Calculated properties

Formula, Symmetry, System, Method, Remark, Result, experiment
In2PdHg2Cl8, "C2/m, no. 12", -, rMS-RPBEl, doubtful: it includes the strain energy of another functional's geometry, formation energy -0.51 eV per atom, -
fcc aluminum, -, -, r²SCAN, -, volume 15.9 Å³ per atom, volume 16.41 Å³/atom (diffraction)
zinc-blende SiGe, F-43m, -1% uniaxial strain along [001], PBEsol, -, calculated band gap 0.32 eV, "Si0.5Ge0.5 (alloy, amorphous): optical gap 1.43 eV (film, hydrogenated a-Si,Ge:H, about 50 at.% Ge, magnetron sputtered, Tauc plot)"
CaNiGa6, "P4/mmm, no. 123", -, PBEsol, -, bulk modulus 78 GPa, -